First-principles data

ZnMn₂As₂ (P-3m1) | PBE+D3 | spin contribution to the Mn magnetic moment: 1.08 μ_B
Heusler GaMnRu₂ | DFT-PBEsol | spin contribution to the Mn magnetic moment: 2.46 μ_B
orthopyroxene MnGeO₃ | BLYP | spin contribution to the Mn magnetic moment: 4.08 μ_B [experiment: ordered moment 4.37 μB (orthopyroxene (enstatite type), for Mn, 1.1 K, first Mn sublattice, neutron diffraction)]
hexagonal Mn₅Si₃ (P6₃/mcm) | r2SCAN+rVV10 | spin contribution to the Mn magnetic moment: 3.24 μ_B [experiment: ordered moment 2.3 μB (for Mn, the largest of the sites' moments)]